Calculated properties

| Crystal | Symmetry | Method | Remark | Result | measured |
|---|---|---|---|---|---|
| pyrochlore lutetium stannate | - | r2SCAN meta-GGA | - | calculated E$_{g}$^dir 3.47 eV | - |
| ErInO3 | P63cm | HSE06 hybrid DFT | 4f levels left out | calculated E$_{g}$^dir 3.79 eV | - |
| lithium niobite | P6$_{3}$/mmc, no. 194 | r2SCANh | - | calculated E$_{g}$^dir 2.40 eV; calculated E$_{g}$^SOC 2.34 eV; crystal density 5.80 g/cm^3; formation energy with respect to competing phases -122 meV atom⁻¹ | - |
| Ba$_{3}$Mo$_{2}$O$_{7}$ | I4/mmm, no. 139 | r2SCAN0 | - | calculated E$_{g}$^dir 2.64 eV; crystal density 6.73 g/cm^3; formation energy with respect to competing phases -23 meV atom⁻¹ | - |
| K$_{4}$MnBr$_{6}$ | R-3c, no. 167 | HSE06 hybrid DFT | - | calculated E$_{g}$^dir 4.97 eV; calculated E$_{g}$^SOC 4.67 eV | - |
| Mg4CdTe5 | P3m1 | HSEsol | - | calculated E$_{g}$^dir 2.42 eV; calculated E$_{g}$^SOC 2.13 eV; crystal density 4.23 g/cm^3; formation energy with respect to competing phases 1 meV atom⁻¹ | - |
| 4H-tin disulfide | - | HSE06+D3 | - | calculated E$_{g}$^dir 2.37 eV; crystal density 4.64 g/cm^3; formation energy with respect to competing phases -81 meV atom⁻¹ | SnS2 (P-3m1): smallest direct gap 2.88 eV (optical measurement); SnS2 (berndtite (beta), P-3m1): density 4.46 g/cm³ |
| SrW2O6 | C2/m | HSE06 hybrid DFT | - | calculated E$_{g}$^dir 2.62 eV; crystal density 7.27 g/cm^3; formation energy with respect to competing phases 50 meV atom⁻¹ | - |
| AgMg$_{2}$F$_{5}$ | Cmcm, no. 63 | HSE06 hybrid DFT | - | calculated E$_{g}$^dir 4.34 eV; calculated E$_{g}$^SOC 4.28 eV | - |
| rubidium beryllium phosphate | Pna2$_{1}$, no. 33 | r2SCAN meta-GGA | - | calculated E$_{g}$^dir 5.96 eV | - |
| Ba2YInTe5 | Cmc21 | HSE06 hybrid DFT | - | calculated E$_{g}$^dir 1.40 eV | band gap 1.36 eV (powder, diffuse reflectance) |
| delafossite copper indium oxide | R-3m, no. 166 | HSE06 hybrid DFT | - | calculated E$_{g}$^dir 2.64 eV | - |
| AgMg$_{2}$InS$_{4}$ | I-42m, no. 121 | HSE06 hybrid DFT | - | calculated E$_{g}$^dir 2.84 eV; crystal density 3.50 g/cm^3; formation energy with respect to competing phases 9 meV atom⁻¹ | - |
| Ag$_{2}$In$_{2}$SeS$_{3}$ | C2, no. 5 | HSE06 hybrid DFT | - | calculated E$_{g}$^dir 1.35 eV | - |
| MgGa$_{2}$SiN$_{4}$ | I-42m, no. 121 | HSE06 hybrid DFT | - | calculated E$_{g}$^dir 4.37 eV; calculated E$_{g}$^SOC 4.19 eV | - |
| Ag2BeGeTe4 | I-4 | HSE06 hybrid DFT | - | calculated E$_{g}$^dir 1.20 eV | - |